F5H4K (Cmcm, No. 63) by r2SCAN+rVV10 → formation energy per atom -2.00 eV atom⁻¹
Ni13Sn3Te2 (I4/mmm, No. 139) by r²SCAN → formation energy per atom -0.09 eV atom⁻¹
GaPd2Pt3 (C2/m, No. 12) by r²SCAN → formation energy per atom -0.32 eV atom⁻¹
Mg2IrH7 (R-3m) by r²SCAN → formation energy per atom -0.38 eV atom⁻¹
AgLaPb (P63mc, No. 186) by GGA-PBEsol → formation energy per atom -0.52 eV atom⁻¹
AlMo2O8Rb (C2/m, No. 12) by r²SCAN → formation energy per atom -2.44 eV atom⁻¹
HgPt (P4/mmm, No. 123) by GGA-PBE → formation energy per atom 0.03 eV atom⁻¹
Ac2BiI2 (R-3m) by r2SCAN+rVV10 → formation energy per atom -1.51 eV atom⁻¹
KCa(CO3)F (P-6m2) by r²SCAN → formation energy per atom -2.62 eV atom⁻¹
B2CPt2Sm (I4/mmm, No. 139) by r²SCAN → formation energy per atom -0.72 eV atom⁻¹
B2 IrAl (Pm-3m) by r²SCAN → formation energy per atom -1.04 eV atom⁻¹; vs lab value: formation enthalpy -185.5 kJ/mol (powder, direct synthesis calorimetry)
Li2ZrCl6 (R-3) by r2SCAN+rVV10 → formation energy per atom -2.17 eV atom⁻¹
BiMg (R-3m, No. 166) by r²SCAN → formation energy per atom -0.22 eV atom⁻¹
B2IrPt2 (P63/mmc, No. 194) by r²SCAN → formation energy per atom -0.22 eV atom⁻¹
RuSi51 (R3) by r²SCAN → formation energy per atom 0.02 eV atom⁻¹
F6Na2Zr (Pmn21, No. 31) by GGA-PBEsol → formation energy per atom -3.36 eV atom⁻¹
PdRe3 (P63/mmc, No. 194), spin-unpolarized by r²SCAN → formation energy per atom -0.06 eV atom⁻¹
CuSi2Zr (P4/nmm, No. 129) by r²SCAN → formation energy per atom -0.54 eV atom⁻¹
Al2CaNi4 (P42/mnm, No. 136) by GGA-PBE → formation energy per atom -0.36 eV atom⁻¹
AlReSi (Fdd2, No. 43) by r²SCAN → formation energy per atom -0.43 eV atom⁻¹
Li6Mg6Ge4Se13 (I-43m) by r2SCAN+rVV10 → formation energy per atom -1.05 eV atom⁻¹
NdNiSb (P4/nmm, No. 129) by r²SCAN → formation energy per atom -0.87 eV atom⁻¹
low-pressure BMg3N3 by r²SCAN → formation energy per atom -1.04 eV atom⁻¹
La2BiBr2 (R-3m) by vdW-DF3-opt2 → formation energy per atom -1.53 eV atom⁻¹
CNd2Os2Sn (Immm, No. 71) by r²SCAN → formation energy per atom -0.34 eV atom⁻¹
Heusler CuRh2Sn by GGA-PBE → formation energy per atom -0.33 eV atom⁻¹
Sc2Te10Zr3 (C2/m, No. 12) by GGA-PBE → formation energy per atom -0.92 eV atom⁻¹
As4LaRbRu4 (P4/mmm, No. 123) by GGA-PBE → formation energy per atom -0.57 eV atom⁻¹
Cs2HgI4 (P21/m, No. 11) by r2SCAN+rVV10 → formation energy per atom -1.20 eV atom⁻¹
ordered Cs0.75K0.25H (I-43m, No. 217) by r2SCAN+rVV10 → formation energy per atom -0.27 eV atom⁻¹
Gd2Sb (I4/mmm, No. 139) by r2SCAN+rVV10 → formation energy per atom -1.02 eV atom⁻¹
Ca2PdPt (Fm-3m, No. 225) by r²SCAN → formation energy per atom -0.82 eV atom⁻¹